First-principles data

## rhombohedral MgIn₂PbCl₆ [No. 146]
PET-MAD-S 1.6 (machine-learned potential) results
volume: 29 Å^3/atom

## orthorhombic Sc₅Cr [No. 65]
DFT-PBEsol results
remark: not the ground state
net magnetization: 0.5 μ_B/atom

## tetragonal MgSe [No. 129]
MS1 results
theoretical E_g (direct): 2.914 eV
measured: MgSe (zincblende, F-43m): band gap 4.0 eV

## YSc3Cu4 [P4/mmm], on the lattice of YSc3Pd4
r²SCAN+rVV10 results
electronic DOS in a window of about ±0.2 eV centered on the Fermi energy: 0.614 states/eV per atom

## monoclinic Li₂CdGeS₃Se [No. 8]
SevenNet-0 (machine-learned potential) results
incompressibility: 31 GPa

## tetragonal SrCuSi [No. 129]
DFT-PBEsol results
bulk resistivity at room temperature: 28 uOhm cm

## hexagonal Zr₃NiPdCuAl₃ [No. 174]
vdW-DF2 results
theoretical VBM–CBM gap: 0.0 eV

## rhombohedral CaRhZn₂ [No. 160], on the lattice of CaAgZn2
DFT-PBEsol results
bulk resistivity at room temperature: 22 uOhm cm

## AuInGe [F-43m]
optB88-vdW results
E_form: 0.1 eV atom⁻¹

## trigonal TiSi₄C₅ [No. 156]
SevenNet-0 (machine-learned potential) results
remark: without LO-TO splitting
highest optical phonon frequency at Γ: 844 cm-1

## zincblende CdS
r²SCAN+D4 results
volume: 25 Å^3/atom
measured: volume 24.81 Å³/atom (diffraction)

## hexagonal LiBeBi [No. 186]
DFT-r2SCAN results
harmonic mean of the directional hole effective masses: 0.167 m0

## cubic Y₂ZnIn [No. 225], +1% biaxial strain in the (110) plane
DFT-PBEsol results
lowest zone-center optical phonon frequency (negative if imaginary): 100.7 cm-1

## tetragonal CaPtCuGe₂ [No. 119]
SevenNet-0 (machine-learned potential) results
remark: without LO-TO splitting
highest optical phonon frequency at Γ: 202 cm-1

## monoclinic TiVC [No. 8]
DFT-r2SCAN results
electronic DOS in a window of about ±0.2 eV centered on the Fermi energy: 0.783 states/eV per atom

## tetragonal BeZnGe₂N₄ [No. 82]
DFT-r2SCAN results
lowest zone-center optical phonon frequency (negative if imaginary): 201.9 cm-1
mean high-frequency relative permittivity: 5.289
long-wavelength refractive index n_∞ averaged over polarisation directions: 2.300
signed birefringence (n_ε − n_ω): 0.030